Computed values

2H-tungsten(IV) sulfide in P63/mmc | GFN1-xTB (tight binding) (remark: doubtful: it relaxed to a cell whose proportions differ from the given one's by over 8%) | Hill shear modulus: 36.71 GPa | isotropic Young's modulus in the Voigt–Reuss–Hill (VRH) scheme: 92.25 GPa | elastic tensor component C11: 204.3 GPa | elastic tensor component C12: 39.85 GPa | elastic tensor component C13: 15.09 GPa; vs experimental value: WS2 (P63/mmc): Young's modulus = 302.4 GPa (monolayer)
CoCu in P3m1, +1.5% biaxial strain in the (0001) plane, other dimensions held | r2SCAN meta-GGA | N(E) within ~0.2 eV of EF: 0.553 states/eV per atom | DOS spin polarization near EF: -50.20 % | maximum site-projected spin moment: 1.948 Bohr magnetons
GeSi3 in Imm2, +1.5% (010) biaxial strain, out-of-plane dimension fixed | DFT (PBEsol) | elastic strain energy: 6.299 meV atom⁻¹ | half-trace of the in-plane stress tensor (compression negative): 3.165 GPa
GaY3N4 in P-43m | SevenNet-l3i5 (machine-learned potential) | polycrystalline longitudinal elastic wave velocity vl: 5.831 km/s | polycrystalline shear wave velocity: 2.666 km/s | θD from the mean sound velocity: 349.5 K
GeSi4C in Imm2, uniaxial [001] strain of +2% | GFN1-xTB (tight binding) | atomic volume: 18.7 A^3/atom
ScZnInO4 in R3m | AM05 | me*: 0.27 mₑ
Fe2Mn in I4/mmm | MACE-MPA-0 (machine-learned potential) | Hill shear modulus: 67.45 GPa | isotropic Young's modulus in the Voigt–Reuss–Hill (VRH) scheme: 164.3 GPa | elastic tensor component C11: 246.4 GPa | elastic tensor component C12: -14.76 GPa | elastic tensor component C13: 74.31 GPa | elastic tensor component C33: 121.0 GPa
Fe3Co2Pt7 in P-4m2 | MACE-MPA-0 (machine-learned potential) (remark: without LO-TO splitting) | highest-frequency Γ mode without LO–TO splitting: 204 cm⁻¹
YGe2NbO8 in I-4 | HSE06@PBE | computed smallest valence-to-conduction band gap at the same k-point: 5.036 eV
LiCaP in P-62m | DFT (PBEsol) (remark: doubtful) | average high-frequency dielectric constant: 8.492 | orientationally averaged refractive index in the long-wavelength limit: 2.914
KLaZr2O6 in Pmm2 | r2SCAN meta-GGA (remark: doubtful) | harmonic mean of the directional hole effective masses: 2.081 mₑ
A15 Cr3Pt, initial symmetry P42/mmc | vdW-DF-C09 | computed bandgap: 0.00 eV
BiAs3Se3Te3, two-dimensional crystal, with the lattice vectors of BiSb3Se3Te3 | rSCAN (remark: doubtful) | harmonic mean of the directional hole effective masses: 0.537 mₑ
NaAs in P4/mmm | DFT (PBEsol) | atomic volume: 20.0 A^3/atom
Pb3GeSe4 in Cm, at 3 GPa | vdW-DF-cx | me*: 0.19 mₑ
tetragonal PbVO3, (001) plane strained biaxially by +2.25% | HSE06 hybrid DFT | maximum site-projected spin moment: 1.003 Bohr magnetons
bcc caesium | PET-OMAD-S (machine-learned potential) | atomic volume: 104.5 A^3/atom; vs experimental value: volume = 110.45 Å³/atom (5 K, diffraction)
NbVO5 in Cm, (001) plane strained biaxially by -1.6% | PET-OMat-S (machine-learned potential) | atomic volume: 13.7 A^3/atom
L10 TiRh | DFT (PBE) | computed bandgap: 0.00 eV; vs experimental value: TiRh (phase not stated): band gap = 0 eV (a metal, no gap)
scandium orthoaluminate in R32 | DFT (PBEsol) | me*: 1.80 mₑ
ScInN2 in P-3m1 | DFT (PBE) | harmonic mean of the directional hole effective masses: 0.425 mₑ | Hill shear modulus: 114.1 GPa | isotropic Young's modulus in the Voigt–Reuss–Hill (VRH) scheme: 282.4 GPa | elastic tensor component C11: 353.2 GPa | elastic tensor component C12: 100.9 GPa
HfZr2SnO8 in I-4 | DFT (PBEsol) | density ρ: 7.524 g/cm3 | mean nearest-neighbour distance: 2.035 Å | unit-cell edge length a: 5.067 Å | unit-cell parameter c: 10.45 Å | ⟨dNN⟩ (Sn site, 4-fold coordination): 1.987 Å
hcp gold, +5.4% shear deformation between [1-100] and [0001] | MACE-MPA-0 (machine-learned potential) (remark: without LO-TO splitting) | highest-frequency Γ mode without LO–TO splitting: 133 cm⁻¹
Ba2NbZrO6 in P4/mmm | SCAN (remark: doubtful: it includes the strain energy of another functional's geometry) | ΔHf: -3.34 eV/atom
SrPd2As2 in I4/mmm, at p = 4 GPa | DFT (PBE) | lowest zone-center optical phonon frequency (negative if imaginary): 33.42 cm⁻¹
EuRu2GaAs in I4mm, +1.5% biaxial strain in the (001) plane, other dimensions held | DFT (PBE) | magnetic moment: 1.37 μ_B/atom
Ga5AlN6 in R3 | PET-OMat-S (machine-learned potential) | ΔHf: -0.68 eV/atom
fluorite-type cobalt disilicide in Fm-3m | SCAN | atomic volume: 12.4 A^3/atom; vs experimental value: volume = 12.87 Å³/atom (diffraction)
lead diiodide in P42/mnm | SevenNet-0 (machine-learned potential) | atomic volume: 48.4 A^3/atom; vs experimental value: PbI2 (R-3m): volume = 41.84 Å³/atom (diffraction)
Ti3VO8 in Cm | MACE-MPA-0+D3(BJ) (machine-learned potential) | bulk modulus B: 163 GPa
NaNbS2 in P63/mmc, (10-10) plane strained biaxially by -1.5% | DFT (PBE) (remark: without LO-TO splitting) | highest-frequency Γ mode without LO–TO splitting: 413 cm⁻¹
W3AlC2 in P63/mmc, on the lattice of Ta3AlC2 | DFT (PBE) | mean nearest-neighbour distance: 2.285 Å | d_avg (W site to first-shell neighbours): 2.180 Å